Calculated properties

At the HSE06 hybrid DFT level, MgAl2S4 (space group Fd-3m) (-0.5% biaxial strain in the (001) plane) shows a calculated bandgap energy of 3.48 eV. Experiment gives unstrained MgAl2S4 (Pnma) a band gap of 4.33 eV (single crystal, 13 K, optical absorption). According to HSE06 hybrid DFT, TiPtS4 (space group P2/m) has a calculated Eg (direct) of 1.018 eV. According to PET-OMat-S+D3(BJ) (machine-learned potential), Ge3SiO8 (space group P2/m) has a volume per atom of 9.2 Å³ per atom. At the DFT (PBEsol) level, α-cristobalite-like carbon dioxide (space group P4_12_12) (-1.2% biaxial strain in the (001) plane) shows a static εr of 6.9. In the lab, unstrained CO2 (Pa-3) shows a static permittivity of 2.12 (polycrystal, 96% dense, time-domain reflectometry).